Calculated properties

Crystal; Symmetry; Case; Functional; Remark; Volume per atom [Å³ per atom]; experiment
cadmium diphosphide; I4₁22, no. 98; -; PET-MAD-S 1.6 (machine-learned potential); -; 22.6; CdP2 (Pna21): volume = 23.07 Å³/atom (diffraction)
TiSi₃C₄; P-4m2, no. 115; -1.2% uniaxial strain parallel to [001]; DFT (PBEsol); -; 10.9; -
GaIn₂Se₃; C2/m, no. 12; biaxially strained by -3% in the (001) plane; PBE+D3(BJ); -; 25.1; -
InP3; R-3m; -; DFT (r2SCAN); -; 20.4; volume = 19.79 Å³/atom (diffraction)
Al₂In₃As₅; Imm2, no. 44; -; MACE-MPA-0 (machine-learned potential); -; 26.9; -
NbTiSi₄; F222, no. 22; -; PET-OMat-S (machine-learned potential); -; 14.5; -
A15 AuTa₃; -; biaxially strained by -1.5% in the (110) plane; DFT (PBEsol); -; 17.1; unstrained AuTa3 (Pm-3n): volume = 17.78 Å³/atom (diffraction)
cubic Mn3Ga; Fm-3m; -; SevenNet-l3i5 (machine-learned potential); not the ground state; 12.0; -
trisodium phosphate; I-42m, no. 121; -; PET-OMat-S (machine-learned potential); -; 14.0; -
RhAl; C2/m, no. 12; -; DFT (PBE); -; 14.0; -
TiNi2AuZn2; P4mm; -0.8% biaxial strain in the (100) plane; PET-OMAD-S (machine-learned potential); -; 13.2; -
CuCdO₂; P4/nmm, no. 129; -; r2SCAN+rVV10; -; 12.5; -
SnAl₂BaO₆; P4/mmm, no. 123; -; DFT (r2SCAN); -; 10.7; -
Ag₃RbBrICl₂; P4/mmm, no. 123; -; PET-OMat-S (machine-learned potential); -; 29.7; -
InN; F-43m; -; DFT (PBEsol); -; 15.4; InN (P63mc): volume = 15.39 Å³/atom (diffraction)
In₃AsSb₂; Imm2, no. 44; biaxially strained by +2.25% in the (001) plane; DFT (PBE); -; 35.2; -
Al₃Hf₃C₅; P6₃/mmc, no. 194; -; DFT (PBEsol); -; 11.8; -
strontium cerate; P3m1, no. 156; biaxially strained by +1.6% in the (0001) plane; DFT (r2SCAN); -; 15.6; -
W₂Sn₂Se₅Te₃; P3m1, no. 156; -; rev-vdW-DF2; -; 25.1; -
InCuSc2O4; P-6m2; -; MACE-MPA-0 (machine-learned potential); -; 13.8; -
Zn₂Pb₂SeTe₃; R3m, no. 160; -; PET-OMAD-S (machine-learned potential); -; 33.9; -
Zn₂SSe; P3m1, no. 156; biaxially strained by +1.2% in the (0001) plane; PET-OMAD-S (machine-learned potential); -; 21.1; -
MgZn3O4; Pmm2; +0.8% uniaxial strain along [100]; DFT (PBE); -; 12.3; -
2H-tungsten disulfide; P6₃/mmc, no. 194; -; GFN1-xTB (tight binding); doubtful: it relaxed to a cell whose proportions differ from the given one's by over 8%; 17.1; volume = 17.68 Å³/atom (diffraction)
SnSrSe₂; Fd-3m, no. 227; -; DFT (PBE); -; 30.0; -
δ3-molybdenum mononitride; -; -; DFT (PBE); -; 10.2; volume = 10.01 Å³/atom (diffraction)
MoW₃S₂Se₆; P3m1, no. 156; -3% uniaxial strain parallel to [1-100]; PET-OMAD-S+D3(BJ) (machine-learned potential); -; 17.9; -
Cd₂AsCl; P3m1, no. 156; biaxially strained by +1% in the (0001) plane; PET-OMat-S (machine-learned potential); -; 31.5; -
InNdLi₂; Fm-3m, no. 225; -; SCAN; not the ground state; 21.2; -
ReO3-type tungsten(VI) oxide; -; -; DFT (r2SCAN); -; 13.7; WO3 (P21/c): volume = 13.22 Å³/atom (diffraction)
Pb3HgSe4; Pm; -; PBE+D3(BJ); -; 33.9; -
Hf₈C₅; R-3m, no. 166; biaxially strained by +2% in the (0001) plane; DFT (r2SCAN); -; 15.6; -